First-principles data

formula & space group & case & functional & mean atomic volume [Å³ per atom] & experiment \\
\hline
ordered Sc$_{0.5}$Al$_{0.5}$N & P3m1 & pressure: 20 GPa & DFT (PBEsol) & 10.6 & - \\
Sn3Si7 & R3m & - & DFT (PBEsol) & 24.0 & - \\
Sr4VTaO8 & Cmmm & - & PBE+U & 14.6 & - \\
MoRu & P4/mmm & - & r2SCAN+rVV10 & 14.5 & - \\
In6As5N & P31m & -1.2% biaxial strain in the (0001) plane & PET-OMat-S+D3(BJ) (machine-learned potential) & 25.5 & - \\
hcp Y & P63/mmc & +1.5% uniaxial strain along [11-20] & PET-OMat-S (machine-learned potential) & 33.1 & unstrained Y (P63/mmc): volume 33.79 Å³/atom (diffraction) \\
ZrTa & P$\bar{3}$m1 & - & DFT (PBE) & 20.7 & - \\
BaSrHf2O6 & Fm-3m & -0.8% biaxial strain in the (110) plane & DFT (PBEsol) & 13.9 & - \\
SnSi7 & P-43m & +0.5% biaxial strain in the (001) plane & GFN1-xTB (tight binding) & 23.1 & - \\
ordered Ge$_{0.25}$Si$_{0.75}$O$_2$ & C2 & ε_[001] = -2%, uniaxial & PET-OMAD-S (machine-learned potential) & 14.4 & - \\
WTiSi$_2$ & Imm2 & ε_[001] = -1%, uniaxial & PET-OMat-S (machine-learned potential) & 14.7 & - \\
YNbCS & R3m & - & r2SCAN meta-GGA & 15.9 & - \\
ordered Sn$_{0.5}$Si$_{0.5}$O$_2$ & P2$_1$/c & ε_[100] = +1%, uniaxial & DFT (PBEsol) & 9.9 & - \\
ordered InP$_{0.25}$As$_{0.5}$Sb$_{0.25}$ & Pm & ε_[010] = -1%, uniaxial & DFT-LDA & 28.1 & - \\
zinc blende AlSb & - & pressure: 1.5 GPa & revTPSS & 28.7 & AlSb (F-43m) at ambient pressure: volume 28.86 Å³/atom (diffraction) \\
HgSnSe$_3$ & P3m1 & ε_[11$\bar{2}$0] = +2.4%, uniaxial & PBE+D3(BJ) & 25.4 & - \\
TiPt$_3$Si$_4$ & Pm & under biaxial strain of -1.5% in the (001) plane & PET-MAD-S 1.6 (machine-learned potential) & 15.0 & - \\
CdCl$_2$ & R$\bar{3}$m & - & rVV10 & 25.3 & volume 24.94 Å³/atom (diffraction) \\
Ga$_3$PAsSb & Cm & - & DFT (PBE) & 24.6 & - \\
MgGeO3 & R32 & -1.2% biaxial strain in the (0001) plane & DFT (PBEsol) & 9.5 & unstrained MgGeO3 (C2/c): volume 10.88 Å³/atom (293 K, diffraction) \\
Lu2ScTiO6 & I4/m & - & DFT (PBE) & 11.9 & - \\
CoFe$_2$ & Fmmm & - & MACE-MPA-0 (machine-learned potential) & 11.7 & - \\
AgPO$_2$H$_2$ & C2/m & - & PBE+D4 & 13.3 & - \\
Li$_4$GeO$_4$ & P$\bar{1}$ & under biaxial strain of +1% in the (001) plane & PET-OMat-S (machine-learned potential) & 10.3 & unstrained Li4GeO4 (Cmcm): volume 9.60 Å³/atom (diffraction) \\
HfCl$_4$ & P2/c & - & PBE+D3(BJ) & 27.3 & volume 27.35 Å³/atom (diffraction) \\
HfZrNbN$_3$ & I4mm & under biaxial strain of +1% in the (001) plane & PET-MAD-S 1.6 (machine-learned potential) & 11.8 & - \\
ordered In$_{0.25}$Ga$_{0.5}$Al$_{0.25}$Sb & Cm & - & PET-OMat-S (machine-learned potential) & 31.7 & - \\
TaNb$_2$N$_3$ & Immm & - & MACE-MPA-0 (machine-learned potential) & 11.2 & - \\
Na$_4$CuO$_3$ & Cc & - & DFT (PBEsol) & 14.3 & - \\
TaNb$_2$P$_3$ & Cm & - & r2SCAN meta-GGA & 15.9 & - \\
Ga$_4$Sn$_3$Pb & I$\bar{4}$2m & - & DFT (PBEsol) & 23.2 & - \\
In$_2$GaAl$_3$N$_6$ & Cm & - & DFT (PBE) & 12.5 & - \\